* Ca2Pt3O8 in R-3m, rhombohedral, gap: HSE06, wavelength: 589, thickness: 500: r2SCAN with spin-orbit coupling, by independent particles and with the shift to HSE06's gap, where absorption reaches 1 per μm (remark: by direct transitions alone, 0.34 eV above the indirect gap) photon energy at which absorption reaches 1 per μm with spin-orbit coupling 3.31 eV
* La4O4Se3 in Amm2, orthorhombic: HSE06 hybrid DFT computed least direct gap 2.27 eV, computed band gap with spin-orbit coupling 2.22 eV [experimental value: band gap = 1.9 eV (powder, diffuse reflectance), band gap = 1.89 eV (diffuse reflectance)]
* powellite (CaMoO4): HSE06 hybrid DFT computed least direct gap 4.88 eV, computed band gap with spin-orbit coupling 4.88 eV [experimental value: band gap = 3.79 eV (tetragonal scheelite, powder, UV-vis diffuse reflectance), band gap = 4.76 eV (single crystal, optical absorption edge)]
* ThCr2Si2-type BaNi2As2 (103): BEEF-vdW, on RPBE's structures adsorption energy of H by BEEF-vdW 0.31 eV, adsorption energy of S by BEEF-vdW -0.99 eV, adsorption energy of H less that of S by BEEF-vdW 1.30 eV
* Ti2GaN MAX phase (10-12): r2SCAN+rVV10 surface energy 2.4 J/m²
* Zr15TcO32 in P1: r2SCAN meta-GGA energy of formation -3.6 eV per atom
* Sr3Mn2O7 in I4/mmm: r2SCAN meta-GGA density 5.59 g/cm³, energy above competing phases 13 meV/atom, cohesive energy 5.35 eV/atom
* ThFe5 (0001) in P6/mmm, hexagonal, slab: large: RPBE adsorption energy of O by RPBE -1.362 eV
* Ta3W13 in Amm2: r2SCAN meta-GGA shear modulus 141 GPa, Young's modulus 365 GPa
* YF3 in P-3c1, trigonal: r2SCAN+rVV10 energy of formation -4.5 eV per atom [experimental value: YF3 (Pnma): formation enthalpy = -1718.8 kJ/mol (298 K)]
* InAlP2 in P-4m2, Cr on In's site: the study of a defect (r2SCAN, along one configuration coordinate) width of the defect's emission band at half its height, at 300 K 0.22 eV, defect's Huang-Rhys factor 4.0
* Mg16S15I in I-43m: r2SCANh net moment 0.0 μB per atom
* Nb36Ga17GeC18 in P-6m2: r2SCAN meta-GGA shear modulus 111 GPa, Young's modulus 277 GPa
* Al4SiC4 in P63mc, hexagonal: HSE06 hybrid DFT complexity factor of the electrons in HSE06 3.3, electron mass in HSE06, in the lightest direction 0.29 mₑ, electron mass in HSE06, in the heaviest direction 0.49 mₑ, least vertical distance from the electrons' band to the next, near its edge, in HSE06 0.09 eV, assured complexity factor of the electrons in HSE06 3.3, assured density-of-states mass of the electrons in HSE06 0.75 mₑ
* CaHfO3 (0001) in R-3, rhombohedral: r2SCAN meta-GGA ionization potential 4.3 eV
* Zn4Se3S in R3m: r2SCAN+rVV10 shear modulus 31 GPa, Young's modulus 81 GPa